First-principles data

At the DFT-LDA level, a neutral interstitial H atom in La₅CSe₄ (space group I4) (40-atom cell) shows a density of states within about 0.4 eV of the Fermi level of 0.427 states/eV per atom. According to DFT (PBEsol), the (100) surface of Gd2BiO2 (space group I4/mmm) (5.8 Å film) has a net moment of 2.82 μB per atom. At the PET-OMat-S (machine-learned potential) level, a neutral Ag interstitial in Ag4Zn2Al (space group Cmmm) (28-atom cell, from the pure elements) (remark: doubtful: the cells may differ in a second way, such as a distortion that only some of them made, so their differences needn't come from the stated change) shows a defect formation energy of -0.35 eV. According to HSE06+D3, ordered HfS₀.₅Se₁.₅ (space group P2/m) has a calculated band gap of 1.18 eV. Experimentally, HfS0.5Se1.5 (alloy, P-3m1) has a band gap of 1.35 eV (300 K, optical absorption edge). At the HSE06 hybrid DFT level, Cd replacing Al in γ-titanium monoaluminide (space group P4/mmm) (1 in 16) shows a density of states within about 0.4 eV of the Fermi level of 0.602 states/eV per atom. According to r2SCAN+D3(BJ)-ATM, Ta₆VMo₅C₂N₆ (space group Cm) (close pair) has a density of states within about 0.4 eV of the Fermi level of 0.429 states/eV per atom. According to HSE12, MnNiN₂ (space group I4̄2d) has a density of states within about 0.4 eV of the Fermi level of 0.460 states/eV per atom. At the DFT (PBEsol) level, CoPtNi₃ (space group I4mm) shows a density of states within about 0.2 eV of the Fermi level of 1.440 states/eV per atom, a spin polarisation near the Fermi level of -68.87 %, a shear modulus (Hill average) of 103.9 GPa, a Young's modulus (Hill average) of 272.4 GPa, an elastic constant C11 of 413.9 GPa and an elastic constant C12 of 126.4 GPa.